Computed values

compound	symmetry	case	theory	calculated band-gap energy [eV]	experimental value
trigonal ScInCu2O4	P-3m1	(11-20) slab, 4.9 Å slab	DFT-PBEsol	0.50	-
Ge3Sn2SiN8	Pm	-	DFT (LDA)	1.94	-
wurtzite BeSe	-	-	DFT-PBE	3.32	BeSe (adamantine, F-43m): band gap = 4.3 eV (300 K)
zinc-blende AlP	F-43m	(110) surface, 9.7 Å film	DFT-HSE06	1.65	bulk AlP (F-43m): band gap = 2.45 eV (300 K, indirect absorption edge)
chalcopyrite CuGaSe2	I-42d	(110) surface, 5.9 Å film	PBE+D3(BJ)	0.66	bulk CuGaSe2 (chalcopyrite, I-42d): band gap = 1.67 eV (direct)
cubic In3Lu	Pm-3m	(111) slab, 10.3 Å slab	DFT (LDA)	0.00	bulk In3Lu (Pm-3m): band gap = 0 eV (a metal, no gap)
monoclinic ordered Mg0.75Zn0.25O	Pm	-	HSE06@PBE	4.38	-
orthorhombic ordered Sn0.25Ge0.75	Pmn21	(100) slab, d_slab = 4.2 Å, hydrogen termination	DFT-PBE	2.46	-
orthorhombic PtHfGe2	Pmn21	(100) slab, 5.8 Å slab	DFT-r2SCAN	0.00	-
baddeleyite TiO2	-	(100) slab, 9.4 Å slab	HSEsol	3.76	bulk TiO2 (phase not stated): band gap = 3.2 eV (pure)
tetragonal GaAgS2	-	-	PBE+D3(BJ)	0.93	band gap = 2.67 eV (powder, UV-visible diffuse reflectance)
Ga3Sn	Cm	(010) surface, 5.2 Å film	DFT-PBE	0.00	-
ferroelectric NbLiO3	R3c	-	TPSS	3.63	band gap = 3.9 eV
orthorhombic AlGa2As3	Imm2	(010) slab, 12.2 Å slab	PW91	1.04	-
SnHfO4	Cmmm	(100) surface, 10.2 Å film	LAK	1.75	-
monoclinic NiFeI4	P21/m	-	DFT (LDA)	0.00	-